Simulation summary

Na4OBrI (I4mm) by TPSS → calculated band gap 2.46 eV
SrCaBr4 (Cmmm) by hybrid DFT (HSE06) → calculated band gap 5.48 eV
cubic zinc selenide, +1.12% shear strain between [110] and [001] by DFT (r2SCAN) → calculated band gap 1.84 eV [experimental value: unstrained ZnSe (zincblende, F-43m): band gap = 2.82 eV (direct)]
Zr2TiSe4S2 (C2/m) by r²SCAN+D3(BJ) → calculated band gap 0.39 eV
Co2AlSi2 (P-3m1), -0.75% biaxial strain in the (10-10) plane by HSE12s → calculated band gap 0.00 eV
Li4AgCl5 (R3m) by PBE0-1/3 → calculated band gap 5.69 eV
Ag2CdSiSe4 (I-42m) by B3LYP+SOC → calculated band gap 1.44 eV
ordered Ti0.75Zr0.25C (P-6m2), on the lattice of Hf3ZrC4 by HSE12+SOC → calculated band gap 0.00 eV
YNb2Ge2 (I4/mmm), on the lattice of YV2Ge2 by hybrid DFT (HSE06) → calculated band gap 0.00 eV
ordered Mg0.25Zn0.75S0.5Se0.5 (Fmm2) by DFT-LDA → calculated band gap 1.62 eV
MgBe2SeS2 (Cc), +2.4% uniaxial strain along [001] by hybrid DFT (HSE06) → calculated band gap 3.89 eV
PdCoO2 delafossite by HSE12s → calculated band gap 0.00 eV [experimental value: band gap = 0 eV (delafossite, metallic, no gap)]
InTeS (Cmcm) by TM → calculated band gap 0.00 eV
ordered Sn0.25Si0.75O2 (Cmmm), on the lattice of GeSi3O8 by mBJ → calculated band gap 6.10 eV
TiCuRhGa (F-43m) by DFT (r2SCAN) → calculated band gap 0.00 eV
RbKBr2F2 (Cmcm) by hybrid DFT (HSE06) → calculated band gap 3.52 eV